1T-TaTe2 in P-3m1
functional: r²SCAN+rVV10
V/N: 27.3 Å^3/atom
experiment: TaTe2 (C2/m): volume = 26.32 Å³/atom (diffraction)

ZrIn₂Na₂S₆ in C2/m, no. 12
functional: DFT (r2SCAN)
V/N: 22.7 Å^3/atom

AuGe13Si17P in P1
functional: DFT (r2SCAN)
V/N: 21.1 Å^3/atom

Au₂Pd₅Mg in Pbam, no. 55
functional: DFT (r2SCAN)
V/N: 15.6 Å^3/atom